DFT results

DFT (r2SCAN) predicts that LuMoGe [No. 38] has a site magnetic moment (max.) of 0.80 Bohr magnetons, a saturation magnetic polarisation J_s of 0.00 T, a Fermi-level spin polarization magnitude of 0.00 % and an E(lowest non-FM order) − E(FM) of -7 meV per magnetic atom.
DFT (r2SCAN) gives TiNi5Ge [No. 194] a ρ of 8.32 g/cm3, a ΔE vs. competing phases of 193 meV atom⁻¹, a cohesive energy E_c of 4.74 eV/atom and a total density of states (TDOS) at E_F of 0.83 per eV per atom.
DFT (r2SCAN) gives FeGa2Sn [No. 129] a ρ of 7.19 g/cm3, a ΔE vs. competing phases of 140 meV atom⁻¹, a cohesive energy E_c of 3.34 eV/atom and a total density of states (TDOS) at E_F of 0.43 per eV per atom.
DFT (r2SCAN) gives Sb2N2S3F12 [No. 5] a ρ of 3.31 g/cm3, a ΔE vs. competing phases of 92 meV atom⁻¹ and a cohesive energy E_c of 3.45 eV/atom.
DFT (r2SCAN) predicts that CuSn [Cmcm] has a formation energy of 0.10 eV/atom.
DFT (r2SCAN) gives CaY2HfSe6 [No. 146] an average volume per atom of 27.8 Å3/atom.
r2SCAN+rVV10 predicts that NaCl-type yttrium antimonide has a ρ of 5.92 g/cm3, a cohesive energy E_c of 4.97 eV/atom and a total density of states (TDOS) at E_F of 0.111 per eV per atom. As measured, it has a density of 5.97 g/cm³ (298 K) and a cohesive energy of 911 kJ/mol, or 4.72 eV per atom (heats of formation).
DFT (r2SCAN) predicts that Mg2Hf2VN5 [C2/m] has a magnetic moment per atom of 0.00 Bohr magnetons per atom.
r2SCAN+rVV10 gives AgMg2AlSe4 [No. 121] a formation energy of -1.08 eV/atom.
r2SCAN+rVV10 predicts that gallium selenide [No. 45] has an average volume per atom of 23.1 Å3/atom. In the lab, GaSe (P63/mmc) shows a volume of 24.13 Å³/atom (diffraction).
DFT (r2SCAN) gives CrHfF6 [I4/mmm] a site magnetic moment (max.) of 3.15 Bohr magnetons, a saturation magnetic polarisation J_s of 0.00 T and an E(lowest non-FM order) − E(FM) of -1 meV per magnetic atom.
DFT (r2SCAN) gives L12 ScRh3 a formation energy of -0.65 eV/atom. In experiments on ScRh3 (Pm-3m), the formation enthalpy is -206.8 kJ/mol (powder, direct synthesis calorimetry).
r2SCAN+rVV10 predicts that Fe3Ni3Sb4 [P2/m] has an average volume per atom of 16.4 Å3/atom.
PBEsol+DMFT at 600 K with a fixed double counting, paramagnetic predicts that La12Ni7 [No. 204] (double counting: fixed, bands: pbesol, kelvin: 600) has a DMFT-calculated electronic gap of the paramagnet of 0.0 eV, a DMFT mass renormalization of 1.07, a Sommerfeld coefficient γ per formula unit from DMFT of 53.1 mJ/(mol K²), a largest persistent on-site moment along one axis in the paramagnetic DMFT solution of 0.10 Bohr magnetons and a maximum root-mean-square z component of the instantaneous local moment in DMFT of 1.02 Bohr magnetons.
DFT (r2SCAN) predicts that CaMoO3 [No. 57] has a t_max (frontier d bands) of 0.439 eV, an energy spread of the frontier d-orbital levels of 0.15 eV, an energy width W of the d bands nearest the Fermi level of 3.15 eV and an effective lattice dimensionality set by the strong intersite hopping amplitudes of 3.
DFT (r2SCAN) gives baddeleyite-type titanium dioxide an average volume per atom of 9.7 Å3/atom. Experiment gives it a volume of 8.68 Å³/atom (diffraction).
DFT (r2SCAN) gives Gd4O5 [No. 5] an average volume per atom of 17.4 Å3/atom.
r2SCAN+rVV10 gives BiMgVO5 [No. 14] an average volume per atom of 13.7 Å3/atom.
r2SCAN+rVV10 predicts that ZnAl2Te4 [P2] has a ρ of 4.88 g/cm3 and a cohesive energy E_c of 3.22 eV/atom. Experiment gives ZnAl2Te4 (phase not stated) a density of 4.95 g/cm³ (structure assignment uncertain).
DFT (r2SCAN) predicts that SrAlO2F [No. 9] has a ρ of 3.48 g/cm3, a ΔE vs. competing phases of 143 meV atom⁻¹ and a cohesive energy E_c of 5.86 eV/atom.
r2SCAN+rVV10 predicts that MgZrAs2Se6 [No. 164] has a magnetic moment per atom of 0.00 Bohr magnetons per atom.
DFT (r2SCAN) gives ZrTa5C2 [No. 123] a formation energy of -0.36 eV/atom.
r2SCAN+U gives Li2V2P6O18·14H2O [No. 1] a compression modulus of 30 GPa.
PBEsol+DMFT at 600 K with a fixed double counting, paramagnetic gives Ni4Pd3Cu [P4mm] a DMFT mass renormalization of 2.06, a Sommerfeld coefficient γ per formula unit from DMFT of 73.9 mJ/(mol K²) and a largest persistent on-site moment along one axis in the paramagnetic DMFT solution of 0.50 Bohr magnetons.
DFT (r2SCAN) predicts that Ca4Zn2NiO2S5 [C2/m] (remark: the magnetic order is undecided) has a magnetic moment per atom of 0.00 Bohr magnetons per atom.
DFT (r2SCAN) predicts that PdTaBO6 [P2/c] has an average volume per atom of 10.1 Å3/atom.
r2SCAN+rVV10 predicts that Pb7SnTe8 [No. 225] has a formation energy of -0.46 eV/atom.
r2SCAN+rVV10 predicts that Ga(CO3)F [No. 14] has a formation energy of -1.94 eV/atom.
DFT (r2SCAN) gives copper(I) vanadate(112) [No. 121] an E_surf of 0.43 J/m2.
DFT (r2SCAN) predicts that Ba2NiRuTe6 [No. 14] has a magnetic moment per atom of 0.00 Bohr magnetons per atom.
DFT (r2SCAN) gives Ca2PtHgAs2 [Pmmn] an average volume per atom of 23.1 Å3/atom.
hybrid DFT (HSE06) gives erbium manganite [No. 62] a ρ of 8.10 g/cm3. Experimentally, ErMnO3 (hexagonal, P63cm) has a density of 7.282 g/cm³ (X-ray diffraction).